First-principles data

OsRu$_2$Pd$_4$ (space group C2/m) was studied in r2SCAN meta-GGA, where its calculated band gap equals 0.00 eV. The (110) surface of Ta3Ag2 (space group I4/mmm) (9.5 Å film) was studied in HSE06 hybrid DFT, where its work function equals 4.64 eV. A chromium substitutional on silicon (Cr$_{\mathrm{Si}}$) in beta-Y$_2$Si$_2$O$_7$ (space group C2/m) (10% Cr doping) was studied in HSE12, where its calculated widest gap near the Fermi level equals 4.902 eV, its calculated gap between filled and empty levels equals 4.902 eV, its net spin moment of the cell equals 2 μB and its largest spin moment on one atom equals 1.631 μB. Within r2SCAN+D4, a neutral vacancy on the gallium sublattice (V$_{\mathrm{Ga}}$) (next to 1 As and 3 P) in ordered In$_{0.75}$Ga$_{0.25}$P$_{0.375}$As$_{0.625}$ (space group P1) (pure-element reservoirs, 32-atom supercell) is found to have a formation energy of 4.28 eV. A (0 1 0)-oriented surface of Ga$_2$AlP$_2$Sb (space group Cm) (slab thickness = 4.0 Å) was studied in r2SCAN meta-GGA, where its ionization energy equals 5.64 eV. An iodine substitutional on tellurium (I$_{\mathrm{Te}}$) (site 1 of 3) in Zn$_7$S$_4$Te$_3$ (space group R3m) (1-in-9 replacement) was studied in DFT-LDA (remark: doubtful: it includes the strain energy of another functional's geometry), where its substitution energy equals 0.74 eV. A (1 0 0)-oriented surface of HfTiCu$_3$ (space group P4/nmm) (slab thickness = 4.8 Å) was studied in DFT (PBEsol), where its density of states within about 0.2 eV of the Fermi level equals 1.007 states/eV per atom. A neutral vacancy on the yttrium sublattice (V$_{\mathrm{Y}}$) (next to 4 Cu, 3 Ga and 1 Zn) in Y$_4$Cu$_2$ZnGa (space group R$\bar{3}$m) (simulation box of 32 atoms) was studied in r2SCAN meta-GGA, where its mean outward shift of the defect site's first shell of neighbours equals 0.119 Å and its largest shift of a host atom equals 0.230 Å. Experiment gives HoH2O2Cl (P21/m) a volume of 11.86 Å³/atom (140 K, diffraction). Within DFT (PBEsol), HoH$_2$O$_2$Cl (space group P2$_1$/m) is found to have a volume of 11.4 Å³/atom. A calcium substitutional on potassium (Ca$_{\mathrm{K}}$) in K$_2$NaRhH$_6$ (space group P$\bar{3}$m1) (1-in-12 replacement) was studied in DFT (PBEsol) (remark: doubtful), where its net spin moment of the cell equals 0.332 μB and its largest spin moment on one atom equals 0.022 μB. A neutral vacancy on the bromine sublattice (V$_{\mathrm{Br}}$) in RbGeSbBr$_6$ (space group P312) (simulation box of 27 atoms) was studied in DD-RSH-CAM (remark: doubtful), where its calculated widest gap near the Fermi level equals 2.328 eV. Within HISS, Pb substituting for Sc in a sheet of Sc2Se3 (1 in 14) is found to have a calculated widest gap near the Fermi level of 1.311 eV, a calculated gap between filled and empty levels of 0.950 eV, a net spin moment of the cell of 1 μB and a largest spin moment on one atom of 0.167 μB. The (0001) surface of MgCoO3 (space group R-3) (9.0 Å film) was studied in optPBE-vdW, where its net magnetic moment equals 0.20 μB/atom. Within PET-OMat-S+D3(BJ) (machine-learned potential), a neutral Sn vacancy (site 2 of 2) in HfZrSn2S8 (space group P2/m) (24-atom cell, from the pure elements) is found to have a formation energy of 4.36 eV. A (0 1 0)-oriented surface of RbLiCdS$_2$ (space group C2/m) (slab thickness = 8.4 Å) was studied in HSE06 hybrid DFT, where its surface energy equals 0.39 J/m2. A neutral Co vacancy in Nb3Mo3CoAl (space group R3) (32-atom cell, from the pure elements) was studied in SevenNet-0 (machine-learned potential), where its formation energy equals 2.20 eV. In experiments on undoped BaZrO3 (Pm-3m), the band gap is 4.97 eV (powder, 295 K, diffuse reflectance). Sr substituting for Ba in BaZrO3 (space group I4/mcm) (1 in 8) was studied in HSE06 hybrid DFT, where its calculated widest gap near the Fermi level equals 4.816 eV and its calculated gap between filled and empty levels equals 4.816 eV. Within MS-PBEl, a (1 0 0)-oriented surface of TiHf$_2$NbO$_8$ (space group Cmmm) (slab thickness = 10.1 Å) is found to have a calculated band gap of 0.00 eV. A (1 0 1)-oriented surface of Ti$_5$Rh$_4$Pt (space group P4/mmm) (slab thickness = 11.4 Å) was studied in r2SCAN+SOC, where its density of states within about 0.2 eV of the Fermi level equals 0.923 states/eV per atom. Within MS-PBEl, a (0 0 1)-oriented surface of Hf$_4$AuS$_8$ (space group F$\bar{4}$3m) (slab thickness = 10.4 Å) is found to have a density of states within about 0.2 eV of the Fermi level of 0.242 states/eV per atom. InAu$_2$Sb (space group P4/mmm) was studied in MS-B86bl (remark: doubtful: it includes the strain energy of another functional's geometry), where its formation energy equals -0.15 eV/atom. Within r2SCAN meta-GGA, CsMgZn$_3$P$_3$ (space group Pmm2) is found to have a volume of 22.2 Å³/atom. A (1 0 0)-oriented surface of Sr$_2$In$_2$O$_5$ (space group C2/m) (slab thickness = 4.8 Å) was studied in DFT (PBEsol), where its electron affinity equals 2.84 eV. ordered SrZn$_2$In$_{0.5}$Al$_{1.5}$ (space group P$\bar{4}$m2) was studied in HSE03, where its density of states within about 0.4 eV of the Fermi level equals 0.340 states/eV per atom.